DFT results

α-caesium tin iodide [Pm3̄m], +1.6% uniaxial strain along [001]; PBEsol; energy difference ΔE with respect to the unstrained lattice: 1.478 meV/atom; uniaxial stress (tension positive): 0.645 GPa
h-boron nitride; PBE+D2; cell volume per atom: 8.5 A^3/atom [expt.: volume 9.04 Å³/atom (diffraction)]
SrMgH₄ [Cmc2₁], at 6 GPa; PBE; a: 3.892 angstrom; lattice constant b: 12.81 angstrom; lattice parameter c: 5.291 angstrom; D_calc: 2.919 g cm⁻³; mean nearest-neighbour distance: 1.946 angstrom; minimum first-shell distance around Sr: 2.339 angstrom [expt.: SrMgH4 (Cmc21): a = 3.966, b = 13.685, c = 5.575 Å (295 K, neutron powder diffraction, on the paper's own axes)]
wurtzite aluminium arsenide, +1.5% uniaxial strain along [1-100]; GW (G0W0 from PBEsol); calculated min. direct gap: 2.437 eV [expt.: unstrained AlAs (zincblende, F-43m): smallest direct gap 3.14 eV (300 K, transmission)]
platinum ditelluride [P3̄m1]; rev-vdW-DF2 (remark: without LO-TO splitting); top zone-centre optical mode: 165 cm^-1
CaIr2 [Fd-3m], on the lattice of SrIr2; r2SCAN; lowest zone-center optical phonon frequency (negative if imaginary): -34.70 cm^-1
BaPbHf₂O₆ [Pmm2], +2.4% uniaxial strain along [001]; HSE06@PBE; calculated min. direct gap: 5.104 eV
Ti₂CN [R3̄m], +3% biaxial strain in the (0001) plane; GFN1-xTB (tight binding); energy difference ΔE with respect to the unstrained lattice: 23.50 meV/atom; average in-plane stress (σxx + σyy)/2 (tensile > 0): 12.14 GPa
rock-salt CrN [Fm-3m]; r2SCAN (remark: not the ground state); magnetization M: 1.47 μB/atom
CoZnO₃ [R3̄], +1% uniaxial strain along [0001]; r2SCAN; largest local spin magnetic moment μ_spin: 0.649 μ_B
In3AlGa2N6 [P31m], +3% uniaxial strain along [0001]; PBEsol; mean lateral strain ε_lat: -0.709 %
zinc germanium dinitride [R3m], +1% uniaxial strain along [0001]; PBEsol; mean lateral strain ε_lat: -0.196 %